DFT results

| Compound | Space group | Method | Remark | Result | expt. |
|---|---|---|---|---|---|
| CoRu7 | #187 | r2SCAN meta-GGA | metallic, and in good metals electrons carry most of the heat | B/G 1.81; v_l 6.72 km s⁻¹; transverse sound velocity 3.79 km s⁻¹; average elastic wave velocity v_m 4.21 km s⁻¹; Θ_D 531 K; lower limit of lattice thermal conductivity 1.4 W/m·K | - |
| LiPt3B | #189 | r2SCAN meta-GGA | - | Drude plasma frequency 5.07 eV; root-mean-square Fermi velocity 6.42 ×10⁵ m/s; product of resistivity and mean free path 13.3 ×10⁻¹⁶ Ω m²; minimum unscreened plasma frequency 3.38 eV; largest principal plasma frequency 7.36 eV; product of resistivity and electron mean free path along the most favourable axis 6.26 ×10⁻¹⁶ Ω m² | - |
| NbFeNi4 | #216 | r2SCAN meta-GGA | - | atomic volume 11.9 Å^3/atom | - |
| Cr14MoO24 | #2 | r²SCAN+U | - | formation enthalpy -2.27 eV atom⁻¹ | - |
| monoclinic V6C5 | C2/m | r2SCAN meta-GGA | - | average net Bader charge per V atom 1.43 e; average net Bader charge per C atom -1.72 e | - |
| BaSm2CuO5 | Pnma | r²SCAN+U | - | atomic volume 14.4 Å^3/atom | volume 14.42 Å³/atom (diffraction) |
| K3Sm(PO4)2 | #11 | HSE06 hybrid DFT | 4f levels left out | calculated VBM–CBM gap 6.84 eV | - |
| SbAs2P | #6 | r²SCAN+rVV10 | - | average volume of antimony atoms by Bader partitioning 25.7 Å3; average volume of arsenic atoms by Bader partitioning 23.0 Å3; average volume of phosphorus atoms by Bader partitioning 23.6 Å3 | - |
| TaRuPt2 | #123 | r2SCAN meta-GGA | - | N(E_F) with SOC 0.64 per eV per atom; E_coh (SOC) 6.62 eV atom⁻¹ | - |
| ScFe2BP | #107 | r2SCAN meta-GGA | - | local magnetic moment on Fe 2.42 μB; local magnetic moment on B -0.10 μB | - |
| TiZnAl6 | #123 | r2SCAN meta-GGA | - | ε_2^inter(0.5 eV) 122; ε_2^inter(0.75 eV) 63; ε_2^inter(1 eV) 61; ε_2^inter(1.25 eV) 71; ε_2^inter(1.5 eV) 61; ε_2^inter(2 eV) 42 | - |
| ordered ZnGa0.75Al0.25 | #12 | r2SCAN meta-GGA | - | unscreened intraband plasma energy 7.07 eV; smallest principal value of unscreened ħω_p 6.41 eV; lowest plasmon energy 13.35 eV; −ε′/ε″ (633 nm) 0.91; α_s (opaque sample) 20 %; visible light transmission (VLT) through a 10 nm film 9 % | - |
| HfTiRuRh | #99 | r2SCAN meta-GGA | - | absolute value of eQV_zz/h at the titanium nucleus 0.614 MHz; highest NQR transition frequency for Ti 0.132 MHz; principal component of the electric field gradient at the ruthenium site 0.04 ×10²¹ V/m²; quadrupole asymmetry parameter for ruthenium 0.00; absolute value of eQV_zz/h at the ruthenium nucleus 0.496 MHz; highest NQR transition frequency for Ru 0.149 MHz | - |
| Sr2Pt3AuGa4 | #115 | r2SCAN meta-GGA | - | density of electronic states at ε_F 0.46 per eV per atom | - |
| TlPmGeCl6 | #163 | r²SCAN+rVV10 | - | minimum Ge–Cl interatomic distance 2.66 Å; minimum Pm–Cl interatomic distance 2.72 Å; minimum Tl–Cl interatomic distance 3.16 Å | - |
| Ba2AgIn4Al3 | P-4m2 | r2SCAN meta-GGA | - | atomic volume 26.7 Å^3/atom | - |